Computed values

monoclinic ordered K1.5Na0.5Te2O5 (Pm, monoclinic) by r2SCAN (remark: doubtful: two programs disagree under PBEsol) -> lattice parameter c 9.126 Å, interaxial angle β in the conventional cell 106.2 degrees
monoclinic ordered Cd0.5Hg0.25Zn0.25Se (Cm, monoclinic), +1.6% biaxial strain in the (001) plane by PET-OMat-S (machine-learned potential) -> energy relative to the unstrained structure 2.679 meV atom⁻¹, average in-plane normal stress (+ tensile, − compressive) 0.933 GPa
monoclinic NaAgAl2S2Te2 (C2, monoclinic) by r2SCAN -> static dielectric constant ε0 9.2
Y3Pd2Ga (P4/mmm) by r2SCAN -> crystallographic density Dx 6.934 g cm⁻³, average distance from each atom to its closest neighbor 3.033 Å, lattice parameter a 3.505 Å, lattice parameter c 10.71 Å, mean Ga-site bond distance (CN = 14) 3.284 Å
orthorhombic AgMg3Zn2 intermetallic (Amm2, orthorhombic) by HISS -> bulk modulus 54 GPa
monoclinic ordered Cs0.75Rb1.25Se (Pm, monoclinic), on the lattice of Cs3Rb5Te4 by PET-OMAD-S (machine-learned potential) (remark: without LO-TO splitting) -> highest Γ-point phonon frequency 100 cm^-1
tetragonal AuCu6Zn intermetallic (P4/mmm, tetragonal) by r2SCAN -> crystallographic density Dx 10.69 g cm⁻³, average distance from each atom to its closest neighbor 2.560 Å, lattice parameter a 5.212 Å, lattice parameter c 3.681 Å, mean Au-site bond distance (CN = 12) 2.633 Å
rhombohedral calcium palladium selenide (Ca2PdSe) (R-3m, rhombohedral) by MACE-MPA-0 (machine-learned potential) -> stiffness matrix element C44 29.87 GPa, Voigt-Reuss-Hill Poisson ratio ν_VRH 0.278, polycrystalline P-wave velocity 4.175 km/s, polycrystalline transverse sound velocity 2.316 km/s, ΘD (elastic) 257.6 K
orthorhombic copper silver oxide (CuAgO2) (Pmna, orthorhombic) by MACE-MPA-0 (machine-learned potential) -> average volume per atom 12.9 A^3/atom [experimental value: CuAgO2 (R-3m): volume = 12.39 Å³/atom (diffraction)]
orthorhombic NbPt2 intermetallic (Immm, orthorhombic), +3% uniaxial strain along [010], other dimensions held by PBEsol (remark: without LO-TO splitting) -> highest Γ-point phonon frequency 180 cm^-1
trigonal TeAsCl (P3m1, trigonal) by r2SCAN -> conduction-band effective mass 0.20 m_0
Mg2SeTe (R-3m) by SOGGA11 -> ΘD (elastic) 330.4 K
SiGe (Cm), at 3 GPa by PBEsol -> calculated band gap Eg 0.33 eV [experimental value: Si0.5Ge0.5 (alloy, amorphous): optical gap = 1.45 eV (film, hydrogenated a-Si,Ge:H, about 50 at.% Ge, glow discharge, Tauc plot)]
Ca2La4Ge2ON (I4/mmm) by r2SCAN -> formation enthalpy -1.32 eV per atom
rhombohedral Sc2NS (R3m, rhombohedral) by r2SCAN -> 300 K lattice-scattering resistivity in the basal plane 31.12 μΩ·cm, phonon resistivity ρph parallel to c at T = 300 K 149.4 μΩ·cm, electron-phonon interaction constant lambda 0.443, electron mean free path at 300 K 3.992 nm
hexagonal V4GaGeC2 (P-6m2, hexagonal) by PBEsol -> bulk resistivity at room temperature 18.9 μΩ·cm
Rh (P63/mmc), -2% biaxial strain in the (0001) plane by vdW-DF2 -> average volume per atom 14.9 A^3/atom [experimental value: unstrained Rh (Fm-3m): volume = 13.75 Å³/atom (diffraction)]
tetragonal copper bismuth telluride (Cu3BiTe4) (I4/mmm, tetragonal) by r2SCAN -> crystallographic density Dx 7.738 g cm⁻³, average distance from each atom to its closest neighbor 2.755 Å, lattice parameter a 5.886 Å, lattice parameter c 11.27 Å, mean Cu-site bond distance (CN = 6) 2.882 Å
cubic francium manganese chloride (Fr2MnCl6) (Fm-3m, cubic) by r2SCAN -> maximum local spin moment 3.007 μ_B
Ca2N2Cl (C2/c) by SG4 -> near-Fermi-level density of states (DOS, window half-width ≈ 0.2 eV) 0.386 states/eV per atom
Ti6Al2N (P-3m1) by r2SCAN -> lattice parameter a 5.781 Å, lattice parameter c 4.697 Å, crystallographic density Dx 4.338 g cm⁻³, average distance from each atom to its closest neighbor 2.245 Å
tetragonal Zn5AuCu2 intermetallic (I4/mmm, tetragonal) by rMS-RPBEl (remark: doubtful: it includes the strain energy of another functional's geometry) -> formation enthalpy -0.11 eV per atom
orthorhombic magnesium tin oxide (Mg2SnO4) (Cmc2_1, orthorhombic), at 5 GPa by MACE-MPA-0 (machine-learned potential) -> average volume per atom 10.6 A^3/atom
SnB2TiO6 (R-3), +1.6% biaxial strain in the (11-20) plane by HSE06 -> calculated band gap Eg 3.28 eV
tetragonal Sr2AgGa intermetallic (P4/mmm, tetragonal) by LDA (remark: doubtful) -> near-Fermi-level density of states (DOS, window half-width ≈ 0.2 eV) 0.658 states/eV per atom, ⟨vF⟩ 4.138 10⁵ m/s
tetragonal magnesium iron nickel carbide (MgFeNi2C) (P4/mmm, tetragonal) by r2SCAN (remark: doubtful) -> average volume per atom 11.2 A^3/atom
tetragonal silver titanium arsenide (AgTi2As3) (P-4m2, tetragonal) by PET-OMat-S (machine-learned potential) -> Hill shear modulus 27.51 GPa, E_VRH 75.92 GPa, stiffness matrix element C11 149.0 GPa, stiffness matrix element C12 104.6 GPa, stiffness matrix element C13 69.86 GPa, stiffness matrix element C33 161.6 GPa
orthorhombic AgPtCuAl intermetallic (Pmmm, orthorhombic) by HSE06 -> near-Fermi-level density of states (DOS, window half-width ≈ 0.2 eV) 0.307 states/eV per atom, ⟨vF⟩ 8.339 10⁵ m/s, Hill shear modulus 41.83 GPa, E_VRH 114.8 GPa, Voigt-Reuss-Hill Poisson ratio ν_VRH 0.373, polycrystalline P-wave velocity 4.288 km/s
hexagonal gallium aluminum nitride (GaAl2N3) (P6_3mc, hexagonal), -1% biaxial strain in the (0001) plane by r2SCAN -> lattice strain Δd/d0 of the (0001) planes 0.509 %
trigonal magnesium cadmium zinc oxide (MgCdZnO3) (P3m1, trigonal), -1.5% biaxial strain in the (0001) plane by r2SCAN -> energy relative to the unstrained structure 3.826 meV atom⁻¹, average in-plane normal stress (+ tensile, − compressive) -3.031 GPa
Cd2SnSiP4 (I-42m) by HSE06 -> formation enthalpy -0.17 eV per atom
orthorhombic lanthanum ruthenium rhodium boride (LaRu2RhB2) (Cmmm, orthorhombic) by PBEsol -> average volume per atom 13.3 A^3/atom